Benchmark for ZnMn3O7 (R-3)

### Lattice constant c
| source | value | notes |
|---|---|---|
| measured | 14.22 Å | X-ray diffraction |
| PBE+U | 14.53 Å | calculated |
| GGA-PBEsol | 14.31 Å | calculated |

### Lattice constant a
| source | value | notes |
|---|---|---|
| measured | 7.55 Å | X-ray diffraction |
| GGA-PBEsol | 7.507 Å | calculated |
| PBE+U | 7.696 Å | calculated |